Computed values

## orthorhombic MgGeN2 in Pna21, (010) surface, 16.6 Å film
PBE0@PBE results
calculated band gap: 4.3 eV
measured: MgGeN2 (Pna21): band gap 4.28 eV (film, optical transmittance)

## SnGeSc2Te5 in Cm
revPBE results
calculated band gap: 0.6 eV